Simulation summary

crystal  symmetry  system  functional  remark  result  measured
La2Rh4CuBi3  P-4m2  -  HISS  -  theoretical electronic band gap 0.00 eV  -
TlIrS2  P63/mmc  -  r2SCAN  -  E_form -0.47 eV per atom  -
CH7N7O4  Pc  (001) biaxial strain, ε = -0.75%  rVV10  doubtful  orientationally averaged effective hole mass (harmonic average) 4.273 m_e  -
MgSbS2I  C2/m  -  PBEsol+D3  -  orientationally averaged effective hole mass (harmonic average) 0.660 m_e  -
RhSnTe  P21/c  (010) biaxial strain, ε = -3%  HSE06  -  a-axis lattice constant 6.476 Å; lattice parameter b 6.723 Å; length of lattice vector c 6.563 Å; crystal density 9.135 g cm⁻³; avg. NN distance r_NN 2.587 Å; smallest first-neighbour distance of tellurium 2.617 Å  -
LiNbIrIn  F-43m  -  r2SCAN  -  compression modulus 167 GPa  -
HfZrCr6N8  Fmmm  constrained to the HfZrTi6N8 lattice  OFR2  -  density of states N(E) averaged over approximately E_F ± 0.4 eV 0.248 states/eV per atom; degree of spin polarisation around E_F 10.70 %; largest local spin magnetic moment μ_spin 2.805 μ_B  -
W2V2STe7  P3m1  (0001) biaxial strain, ε = -1%  r²SCAN+rVV10  -  a-axis lattice constant 3.481 Å; length of lattice vector c 27.95 Å; crystal density 7.896 g cm⁻³; avg. NN distance r_NN 2.657 Å; smallest first-neighbour distance of tellurium 2.677 Å; maximum distance from Te to its first-shell neighbors 2.733 Å  -
MnAl2  P4/mmm  constrained to the MnGa2 lattice  optPBE-vdW  -  compression modulus 96 GPa  -
Co3Ga2Zn2  R-3m  -  r2SCAN  doubtful: the average over energy may be far from the value at the Fermi level itself, and can even change the other way  density of states N(E) averaged over approximately E_F ± 0.2 eV 0.775 states/eV per atom  -
Pb3FeNb2O9  P-3m1  constrained to the Ba3FeNb2O9 lattice  r2SCAN  doubtful  density of states N(E) averaged over approximately E_F ± 0.4 eV 0.150 states/eV per atom  -
hexagonal diamond Si  P63/mmc  -  PBEsol  -  cell volume per atom 20.0 Å3/atom  Si (Fd-3m): volume 20.02 Å³/atom (diffraction)
In2TiN3  Cmmm  -  HSE06  -  cell volume per atom 11.7 Å3/atom  -
LaMn2  Fd-3m  -  mBEEF  not the ground state  total magnetic moment per atom 2.21 μB per atom  -
Ti2TaRh  Ama2  -  LDA  -  density of states N(E) averaged over approximately E_F ± 0.2 eV 1.110 states/eV per atom  -
O'3-sodium nickel oxide  C2/m  (001) biaxial strain, ε = +1.5%  r²SCAN+rVV10  -  largest local spin magnetic moment μ_spin 0.860 μ_B  unstrained NaNiO2 (monoclinic Jahn-Teller distorted layered structure, C2/m): ordered moment 1 μB (powder, for Ni, neutron diffraction)
Pd7Ge  Fm-3m  -  PBEsol  -  theoretical electronic band gap 0.00 eV  -
cesium diuranate  C2/m  (001) biaxial strain, ε = +0.75%  r2SCAN  -  maximum distance from O to its first-shell neighbors 2.336 Å; strain perpendicular to the (001) plane -0.717 %  -
YRu2Hg3  P6/mmm  -  r2SCAN  -  compression modulus 116 GPa  -
NiTi  P31m  +2% strain along [0001], no Poisson relaxation  r2SCAN  doubtful: the average over energy may be far from the value at the Fermi level itself, and can even change the other way  density of states N(E) averaged over approximately E_F ± 0.4 eV 0.925 states/eV per atom  -
Co3Pt4Cu  P4/mmm  -  HSE03  -  theoretical electronic band gap 0.00 eV  -
Au2MgSiS3Se  Cm  -  PET-OMat-S (machine-learned potential)  -  Voigt–Reuss–Hill shear modulus 14.50 GPa; VRH-averaged elastic modulus E 37.64 GPa; polycrystalline Poisson's ratio ν (Hill average) 0.297; longitudinal sound speed in the polycrystalline material 2.983 km s⁻¹; speed of sound (shear waves, polycrystal) 1.602 km s⁻¹; Debye temperature (elastic) 187.8 K  -
PtCo3  Pm-3m  -1.6% biaxial strain in the (110) plane  TM  -  total magnetic moment per atom 1.40 μB per atom  -
Ba2SeH2  I4/mmm  under uniaxial strain of -0.8% in the [100] direction  WC  -  conduction-band effective mass 0.43 m_e  -
Ca2PdIrIn  Pnma  -  PBEsol  -  cell volume per atom 21.8 Å3/atom  -
Mg2PtO4  Cmmm  -  r2SCAN  -  speed of sound (shear waves, polycrystal) 3.342 km s⁻¹; Debye temperature (elastic) 496.4 K  -
La2Te2S  R-3m  (0001) biaxial strain, ε = -3%  TASK  -  conduction-band effective mass 0.56 m_e  -
GaB3NPAs2  Cm  -  GFN1-xTB (tight binding)  -  Voigt–Reuss–Hill shear modulus 84.64 GPa; VRH-averaged elastic modulus E 211.8 GPa; polycrystalline Poisson's ratio ν (Hill average) 0.251; empirically estimated Vickers hardness 12.78 GPa; longitudinal sound speed in the polycrystalline material 7.274 km s⁻¹; speed of sound (shear waves, polycrystal) 4.193 km s⁻¹  -
C7H11NO4  P21  at 4 GPa  HSE06+D3(BJ)  -  cell volume per atom 6.9 Å3/atom  C7H11NO4 (P21) at ambient pressure: volume 8.09 Å³/atom (100 K, diffraction)
GeBi6Te10  R-3m  (0001) biaxial strain, ε = -2.4%  HSE06+D3(BJ)  -  theoretical smallest direct gap 1.149 eV  -
BaSr2RuSb2O6  P3m1  (0001) biaxial strain, ε = +1%  r2SCAN  -  density of states N(E) averaged over approximately E_F ± 0.4 eV 0.305 states/eV per atom; total energy per atom referenced to zero strain 1.836 meV atom⁻¹; avg. in-plane stress (+ = tension) 1.968 GPa  -
UO2Br  Cmcm  +2.4% strain along [100], no Poisson relaxation  MACE-MPA-0+D3(BJ) (machine-learned potential)  -  total energy per atom referenced to zero strain 11.92 meV atom⁻¹; σ_uniaxial (tensile > 0) 7.492 GPa  -